rhombohedral CaCd (R-3m) by PBEsol (remark: doubtful) => volume per atom 26.8 Å³/atom
rock-salt calcium selenide (Fm-3m), at 3 gigapascals by revPBE+D3(BJ) => volume per atom 24.0 Å³/atom
body-centered cubic rubidium by PBEsol => volume per atom 86.5 Å³/atom [expt.: volume 88.56 Å³/atom (90 K, diffraction)]
zinc-blende AlAs (F-43m), -1.5% biaxial strain in the (001) plane by GFN1-xTB (tight binding) => volume per atom 21.4 Å³/atom [expt.: unstrained AlAs (F-43m): volume 22.67 Å³/atom (diffraction)]
rock-salt magnesium sulfide, uniaxial [001] strain of +2% by revPBE+D3(BJ) => volume per atom 17.0 Å³/atom [expt.: unstrained MgS (Fm-3m): volume 17.61 Å³/atom (diffraction)]
cubic CaSi₂ (calcium disilicide) (Fm-3m) by vdW-DF-C09 => volume per atom 23.7 Å³/atom [expt.: CaSi2 (P-3m1): volume 22.25 Å³/atom (diffraction)]
β-tin, under biaxial strain of +1% in the (001) plane by PET-MAD-S 1.6 (machine-learned potential) => volume per atom 28.0 Å³/atom [expt.: unstrained Sn (I41/amd): volume 27.06 Å³/atom (298 K, diffraction)]
cubic Mg₄Ag₃AuSb₄ (P-43m) by PET-OMAD-S (machine-learned potential) => volume per atom 22.6 Å³/atom
hexagonal LiIO₃ (lithium iodate) (P6₃) by PBE => volume per atom 13.9 Å³/atom [expt.: volume 13.44 Å³/atom (diffraction)]
Ni3Si (Pm-3m), at 3 GPa by PET-MAD-S 1.6 (machine-learned potential) => volume per atom 10.3 Å³/atom
tetragonal Ga₂ScN₃ (I-4m2) by LDA => volume per atom 12.0 Å³/atom
delafossite CuLaO₂ (R-3m) by vdW-DF-cx => volume per atom 18.1 Å³/atom [expt.: volume 18.10 Å³/atom (diffraction)]
GaAs (gallium arsenide), at 0.5 gigapascals by PET-OMat-S+D3(BJ) (machine-learned potential) => volume per atom 22.8 Å³/atom [expt.: GaAs (F-43m) at ambient pressure: volume 22.59 Å³/atom (diffraction)]
Ta2AgAl5 (P4/mmm) by PBEsol => volume per atom 16.1 Å³/atom
antifluorite potassium selenide, at 4 gigapascals by PET-OMAD-S+D3(BJ) (machine-learned potential) => volume per atom 29.8 Å³/atom [expt.: K2Se (Fm-3m) at ambient pressure: volume 37.69 Å³/atom (diffraction)]
zinc-blende GaP (F-43m) by PBE => volume per atom 20.9 Å³/atom [expt.: volume 20.24 Å³/atom (diffraction)]
Zn2SeTe (P-4m2) by Stillinger-Weber (force field) => volume per atom 25.6 Å³/atom
bcc barium, uniaxial [111] strain of -2.4% by PBEsol => volume per atom 56.9 Å³/atom [expt.: unstrained Ba (Im-3m): volume 62.50 Å³/atom (5 K, diffraction)]
hcp yttrium (P6₃/mmc), at 1.5 gigapascals by PBEsol => volume per atom 30.3 Å³/atom [expt.: Y (P63/mmc) at ambient pressure: volume 33.18 Å³/atom (diffraction)]
rock-salt BaS (Fm-3m), +1% biaxial strain in the (001) plane by PBE+D3 => volume per atom 33.4 Å³/atom [expt.: unstrained BaS (Fm-3m): volume 32.58 Å³/atom (diffraction)]
rhombohedral RbLaS₂ (R-3m) by optB88-vdW => volume per atom 30.8 Å³/atom [expt.: volume 30.54 Å³/atom (293 K, diffraction)]
KBiS2 (R-3m) by optB88-vdW => volume per atom 27.9 Å³/atom [expt.: volume 27.18 Å³/atom (293 K, diffraction)]
cubic ZnO (zinc oxide) (F-43m) by PBE => volume per atom 12.3 Å³/atom [expt.: ZnO (P63mc): volume 11.90 Å³/atom (293 K, diffraction)]
hexagonal Ag₃Cu₃Sn₂ (P-6m2) by MACE-MPA-0 (machine-learned potential) => volume per atom 17.1 Å³/atom